First-principles data

compound & symmetry & system & functional & remark & result & experiment \\
\hline
SC16 AlAs & - & - & LDA & - & density 4.131 g/cm³; mean nearest-neighbour (NN) spacing 2.409 Å; lattice parameter a 6.894 Å; mean distance between the aluminum site and the 4 closest atoms 2.466 Å & AlAs (zincblende, F-43m): density 3.76 g/cm³ (calculated from lattice parameter) \\
TaWMo2Se8 & Cm & +1.5% uniaxial strain along [001] & GFN1-xTB (tight binding) & - & mean density of states in a window of roughly ±0.4 eV centred on EF 0.302 states/eV per atom; energy difference ΔE with respect to the unstrained lattice 1.833 meV atom⁻¹; σ_uniaxial (tensile > 0) 2.066 GPa & - \\
BaCaMn2Bi4 & P4mm & +2% biaxial strain in the (100) plane & PBE & not the ground state; doubtful & mean density of states in a window of roughly ±0.2 eV centred on EF 0.629 states/eV per atom & - \\
ordered CdS₀.₅Se₀.₅ & P3m1, No. 156 & - & PBE & - & formation enthalpy -0.62 eV per atom & - \\
MnO₂ & Pnnm, No. 58 & - & LDA & not the ground state & net spin moment 1.00 μB/atom & - \\
BeSiN2 & P3m1 & - & PBE & - & calculated electronic band gap 2.83 eV & - \\
full-Heusler TiFe₂Sn & - & -2.4% equibiaxial strain in (001) & PET-OMat-S (machine-learned potential) & without LO-TO splitting & highest Γ-point phonon frequency 277 cm⁻¹ & - \\
ordered InP₀.₂₅As₀.₇₅ & Cm, No. 8 & - & PW91 & - & calculated electronic band gap 0.00 eV & - \\
LaAl2Zn2 & P-3m1 & - & PBE & - & average volume per atom 22.9 Å³ per atom & LaAl2Zn2 (I4/mmm): volume 20.29 Å³/atom (diffraction) \\
YScTa₂O₈ & P2, No. 3 & - & HSE03 & - & calculated electronic band gap 5.51 eV & - \\
GeSe & - & sheet, +1.5% biaxial strain in its plane & LDA & - & energy difference ΔE with respect to the unstrained lattice 3.814 meV atom⁻¹; mean in-plane stress (σxx + σyy)/2 (negative in compression) 1.034 N/m & - \\
K₂TaBiO₆ & Fm3̄m, No. 225 & - & PBE & - & lowest optical-branch frequency at the BZ center (negative for an imaginary mode) 69.01 cm⁻¹ & - \\
Nb5C2N3 & R-3m & - & r2SCAN & - & mean density of states in a window of roughly ±0.2 eV centred on EF 0.433 states/eV per atom & - \\
ordered PbHf₀.₅Ti₀.₅O₃ & Amm2, No. 38 & - & PBE & - & lowest optical-branch frequency at the BZ center (negative for an imaginary mode) -35.97 cm⁻¹; mean high-frequency relative permittivity 6.320; isotropically averaged refractive index n(λ → ∞) 2.514 & - \\
RbK₂Co₂O₄ & F222, No. 22 & - & PBE+U & - & calculated band gap on the k-point mesh, which may exceed the true gap (0 if below 0.1 eV) 0.96 eV & - \\
SrAuAs & P6₃/mmc, No. 194 & +1.5% equibiaxial strain in (101̄0) & PBE & - & lowest optical-branch frequency at the BZ center (negative for an imaginary mode) 44.36 cm⁻¹ & - \\
Nb3VO8 & Cmmm & - & r2SCAN & not the ground state & mean density of states in a window of roughly ±0.4 eV centred on EF 0.286 states/eV per atom; electron spin polarization in an energy window around EF 59.35 %; largest atomic spin magnetic moment 1.775 μB & - \\
NiAs-type FeO & - & - & HSE03 & - & net spin moment 0.00 μB/atom & - \\
ordered Cd₀.₇₅Zn₀.₂₅S & P4̄3m, No. 215 & ε_biax = +1% in the (001) plane, all other strains zero & Stillinger-Weber (force field) & - & energy difference ΔE with respect to the unstrained lattice 2.289 meV atom⁻¹; average of the two in-plane principal stresses (tension taken as positive) 1.507 GPa & - \\
ScLuAl₂O₆ & I4̄2m, No. 121 & - & r2SCAN & doubtful: it includes the strain energy of another functional's geometry & formation enthalpy -3.54 eV per atom & - \\
Zn2PBr & P-6m2 & - & rev-vdW-DF2 & - & density 3.601 g/cm³; mean nearest-neighbour (NN) spacing 2.520 Å; lattice parameter a 4.110 Å; cell parameter along the c axis 22.85 Å; mean distance between the Zn site and its first-shell neighbors 2.785 Å & - \\
InNbO₄ & P4̄m2, No. 115 & P = 2 GPa & r2SCAN & - & hole effective mass (harmonic mean over directions) 1.528 m_0 & - \\
TiZr₂SiO₈ & I4̄, No. 82 & at the lattice parameters of HfZr₂SiO₈ & PBEsol & - & mean nearest-neighbour (NN) spacing 1.834 Å; mean distance between the titanium site and the 4 closest atoms 1.863 Å & - \\
P & Cmce, No. 64 & +0.5% equibiaxial strain in (010) & LDA & - & average volume per atom 17.1 Å³ per atom & unstrained P (Cmce): volume 19.03 Å³/atom (293 K, diffraction) \\
InYO₃ & P3m1, No. 156 & - & WC & doubtful & hole effective mass (harmonic mean over directions) 0.958 m_0 & - \\
MgNiO₂ & P3̄m1, No. 164 & - & revPBE & doubtful: it includes the strain energy of another functional's geometry & ΔE relative to the P3m1 configuration 20.96 meV atom⁻¹ & - \\
YAlN₂ & R3̄m, No. 166 & - & PBEsol & without LO-TO splitting & highest Γ-point phonon frequency 622 cm⁻¹ & - \\
rutile GeO₂ & P4₂/mnm, No. 136 & - & HSE06@PBE & - & calculated electronic band gap 2.95 eV & band gap 4.68 eV (rutile) \\
rhombohedral CsGeBr₃ & - & - & PBE+D3 & - & hole effective mass (harmonic mean over directions) 0.125 m_0 & - \\
tetragonal MoB & - & -1.2% equibiaxial strain in (110) & LDA & - & mean density of states in a window of roughly ±0.2 eV centred on EF 0.313 states/eV per atom; energy difference ΔE with respect to the unstrained lattice 7.170 meV atom⁻¹; average of the two in-plane principal stresses (tension taken as positive) -9.511 GPa & - \\
ZrPdNi₂Si₄ & Pm, No. 6 & +3% equibiaxial strain in (001) & PET-OMat-S (machine-learned potential) & - & energy difference ΔE with respect to the unstrained lattice 11.09 meV atom⁻¹; average of the two in-plane principal stresses (tension taken as positive) 3.667 GPa & - \\
Be₃TlPBi₂ & P6̄m2, No. 187 & - & LAK & - & calculated electronic band gap 0.00 eV & - \\